When tetragonal intermetallic Co4Zn3Sn in I4/mmm, no. 139 is calculated with DFT (r2SCAN), the mean atomic volume is 12.2 Å3/atom.
When LiFeI4 in P2/m (spins alternating (100) planes) is calculated with rev-vdW-DF2 (remark: doubtful: a label or description may not fit the structure that was computed), the net magnetic moment μ is 0.00 μB per atom.
We ran DFT (PBEsol) on orthorhombic lead iron tantalum oxide (Pb2FeTaO6) in Pmm2, no. 25 (remark: not the ground state) and found that its density of states N(E) averaged over approximately E_F ± 0.2 eV is 0.307 states/eV per atom, its degree of spin polarisation around E_F is -47.26 % and its maximum spin magnetic moment on a single atom is 3.284 μ_B. When Pb2FeTaO6 (alloy, R3m) is measured, the ordered moment is 3.08 μB (for Fe, 10 K, neutron powder diffraction).
When MgCd4S4Te in R3m (+1.2% uniaxial strain along [0001]) is calculated with DFT (PBEsol), the E_strain is 0.702 meV/atom and the uniaxial stress σ (positive in tension) is 0.720 GPa.
When bcc La (pressurized to 2 GPa) is calculated with rVV10, the density of states N(E) averaged over approximately E_F ± 0.2 eV is 2.813 states/eV per atom and the average v_F is 3.051 10⁵ m/s.
We ran DFT (r2SCAN) on trigonal W2SnSe4Te2 in P3m1, no. 156 (remark: doubtful: it includes the strain energy of another functional's geometry) and found that its enthalpy of formation is -0.31 eV/atom.
When trigonal Eu2O2Se in P-3m1, no. 164 is calculated with DFT (PBEsol), the density of states N(E) averaged over approximately E_F ± 0.2 eV is 1.929 states/eV per atom, the degree of spin polarisation around E_F is 98.53 % and the maximum spin magnetic moment on a single atom is 6.111 μ_B.
When CoIn8 in P-62m (+0.75% biaxial strain in the (0001) plane) is calculated with DFT (PBEsol), the density of states N(E) averaged over approximately E_F ± 0.2 eV is 0.437 states/eV per atom and the mean in-plane stress σ_∥ (positive = tensile) is 0.571 GPa.
We ran PBEsol+D3(BJ) on anticotunnite Li2O (-1.5% [001] uniaxial strain) and found that its orientationally averaged effective hole mass (harmonic average) is 1.488 mₑ.
When monoclinic ordered SnSe0.5Te0.5 in Cm, no. 8 is calculated with DFT (LDA), the average electron effective mass is 0.18 mₑ.
When Gd2S3-type Y2O3 in Pnma is calculated with hybrid DFT (HSE06), the distance from oxygen to the furthest atom in its first coordination sphere is 2.687 angstrom.
We ran PBEsol+U on orthorhombic rubidium iron oxide (Rb2FeO4) in Cmcm, no. 63 (non-spin-polarized) (remark: doubtful: it includes the strain energy of another functional's geometry) and found that its relative energy vs. the run started from ferromagnetic order is 926.2 meV per Fe atom.
When SrP2PtO6 in R-3m is calculated with MACE-MPA-0 (machine-learned potential) (remark: without LO-TO splitting), the highest-frequency Γ mode without LO–TO splitting is 797 1/cm.
We ran DFT (r2SCAN) on orthorhombic ordered K1.75Na0.25O in Imm2, no. 44 and found that its lattice parameter a is 8.264 angstrom, its unit-cell edge length b is 8.591 angstrom, its lattice constant c is 8.194 angstrom, its density is 2.059 g/cc and its average distance from each atom to its closest neighbor is 2.524 angstrom.
When monoclinic ordered CdS0.75Te0.125Se0.125 in Pm, no. 6 is calculated with SevenNet-0 (machine-learned potential), the lowest ω_opt(Γ) (< 0 if imaginary) is 31.65 1/cm.
When CsDyO2 in R-3m is calculated with DFT (PBEsol), the density is 7.530 g/cc, the average distance from each atom to its closest neighbor is 2.496 angstrom, the lattice parameter a is 3.510 angstrom, the lattice constant c is 20.30 angstrom and the average Cs-site bond length (6 nearest neighbors) is 3.037 angstrom.
When Mg2Sn5S5Se2 in R3m is calculated with DFT (PBEsol), the mean atomic volume is 22.8 Å3/atom.
When trigonal Ag2PbC2O6 in P-3, no. 147 is calculated with r²SCAN+rVV10, the mean atomic volume is 14.0 Å3/atom.
We ran hybrid DFT (HSE06) on orthorhombic lead cadmium sulfide (Pb3CdS4) in Imma, no. 74 (remark: doubtful: it includes the strain energy of another functional's geometry) and found that its enthalpy of formation is -0.55 eV/atom.
We ran r²SCAN+D3(BJ) on rhombohedral Ge2S3H2 in R-3, no. 148 ((0001)-plane biaxial strain: +0.75%) and found that its theoretical lowest direct band-gap energy E_dir is 2.836 eV.
When monoclinic intermetallic TiAl5TaMn2 in Cm, no. 8 is calculated with optPBE-vdW, the theoretical electronic band gap is 0.00 eV.
When orthorhombic C2H2N2S in Pnma, no. 62 is calculated with HSE06+D3(BJ), the theoretical electronic band gap is 3.16 eV.
When rhombohedral barium titanium ruthenium oxide (Ba4TiRu3O12) in R-3m, no. 166 (pressurized to 2.5 GPa) is calculated with AM05, the density of states N(E) averaged over approximately E_F ± 0.4 eV is 0.474 states/eV per atom, the degree of spin polarisation around E_F is -11.35 % and the maximum spin magnetic moment on a single atom is 0.665 μ_B.
When tetragonal lead zinc tungsten oxide (Pb2ZnWO6) in I4/m, no. 87 (pressurized to 12 GPa) is calculated with DFT (PBEsol), the theoretical electronic band gap is 2.17 eV.